Computed values

Q: What does r2SCAN+SOC give for the Ti-Ta-Fe-Co compound TiTaFeCo (F-43m, cubic) (-3% (001) biaxial strain, out-of-plane dimension fixed)?
A: The calculated band gap is 0.00 eV.

Q: What does PBEsol give for the Zn-Au-Ga compound ZnAu2Ga (P63/mmc, hexagonal) (fixed MgAu2Ga cell)?
A: The calculated band gap is 0.00 eV.

Task: estimate the HSE03 result for Ag3Te6BrCl2 (P1, triclinic) (at 1.5 gigapascals).
Answer: calculated band gap 0.00 eV

Task: estimate the LDA result for Rh2Pd3 (R-3m) (at 8 GPa).
Answer: calculated band gap 0.00 eV

Task: estimate the PBEsol result for Co4CuRuAl2 (Cmmm).
Answer: calculated band gap 0.00 eV

Q: What does HSE06+D3 give for CO2 (Pbcn)?
A: The calculated band gap is 8.35 eV.

Task: estimate the PBEsol result for PbSi5 (Fmm2) (-3% uniaxial strain along [100], other dimensions held).
Answer: calculated band gap 0.00 eV

Task: estimate the HSE12 result for CoS (I4/m).
Answer: calculated band gap 0.00 eV

Task: estimate the GW (G0W0@PBE) result for epsilon-FeSi (P213).
Answer: calculated band gap 0.28 eV
Experimentally, it has a band gap of 0.06 eV (cubic, approximate, below 100 K; gap closes at higher temperature).

Task: estimate the r2SCAN+rVV10 result for Ge2H2Cl4 (P21/c, monoclinic).
Answer: calculated band gap 4.48 eV

Q: What does HSE06 give for the Ni-Pt-Ag-Cu compound NiPtAg4Cu10 (Pm, monoclinic)?
A: The calculated band gap is 0.00 eV.

Task: estimate the r2SCAN result for ZrTi4O10 (zirconium titanium oxide) (P-3m1, trigonal).
Answer: calculated band gap 2.77 eV
When Ti0.8Zr0.2O2 (I41/amd) is measured, the band gap is 3.29 eV (nanostructure, UV/vis spectroscopy).

Q: What does HSE12s give for the Fe-Co-Pt compound Fe2Co7Pt3 (Cm, monoclinic) (-3% (001) biaxial strain, out-of-plane dimension fixed)?
A: The calculated band gap is 0.00 eV.

Q: What does r2SCAN give for B2 PdMn (+2.4% biaxial strain parallel to (001)) (remark: not the ground state)?
A: The calculated band gap is 0.00 eV.
As measured, unstrained PdMn (P4/mmm) has a band gap of 0 eV (metallic, no gap).

Q: What does PBEsol give for the Co-Pd-Ni compound Co3PdNi4 (C2/m, monoclinic)?
A: The calculated band gap is 0.00 eV.

Task: estimate the r2SCAN result for TiMgP2O8 (C2/m, monoclinic).
Answer: calculated band gap 2.36 eV

Q: What does r2SCAN+SOC give for Co2O (cobalt oxide) (Pnnm, orthorhombic) (fixed Co2N cell)?
A: The calculated band gap is 0.00 eV.

Task: estimate the HSE03 result for Ca3GeO (Imma, orthorhombic).
Answer: calculated band gap 0.49 eV
In the lab, it shows a band gap of 0.8 eV (powder, diffuse reflectance).

Q: What does BEEF-vdW give for BaLaTi2N5 (P4/mmm)?
A: The calculated band gap is 0.00 eV.

Q: What does HSE06 give for sodium thioarsenate (Na3AsS4) (Pmn21, orthorhombic) (fixed Ag3AsS4 cell)?
A: The calculated band gap is 3.08 eV.

Task: estimate the r2SCAN result for the Mo-W-Al compound MoWAl10 (P312, trigonal).
Answer: calculated band gap 0.00 eV

Task: estimate the GW (G0W0@r2SCAN) result for Mg8Te3Se5 (Cm, monoclinic).
Answer: calculated band gap 3.25 eV

Q: What does rev-vdW-DF2 give for phosphorus trifluoride (PF3) (Ama2, orthorhombic) (+1.5% biaxial strain parallel to (100))?
A: The calculated band gap is 5.69 eV.

Task: estimate the vdW-DF-cx result for Co3Sb (cobalt antimonide) (Pm-3m, cubic).
Answer: calculated band gap 0.00 eV

Q: What does rVV10 give for C12H4P2Se2 (P-1, triclinic)?
A: The calculated band gap is 0.46 eV.

Task: estimate the HSE06 result for the Y-Pt-Ga compound Y4PtGa3 (Imm2, orthorhombic) (at 1.5 gigapascals).
Answer: calculated band gap 0.00 eV

Task: estimate the mBEEF result for the Nb-Ir compound NbIr (P4/mmm, tetragonal).
Answer: calculated band gap 0.00 eV
Measurements on NbIr (phase not stated) find a band gap of 0 eV (a metal, no gap).

Q: What does HSE06 give for Mn3N (P6322) (-1.6% biaxial strain in the (10-10) plane)?
A: The calculated band gap is 0.00 eV.

Task: estimate the TASK result for C46H44N6Se2 (P-1, triclinic).
Answer: calculated band gap 0.98 eV

Task: estimate the PBEsol result for CuIn2Bi (R3m) (-1.2% biaxial strain in the (0001) plane).
Answer: calculated band gap 0.00 eV

Task: estimate the HSE06 result for Pb4N2Se (Cmcm, orthorhombic).
Answer: calculated band gap 0.00 eV

Q: What does LDA give for CoPd5 (Cmmm) (at 7.5 GPa)?
A: The calculated band gap is 0.00 eV.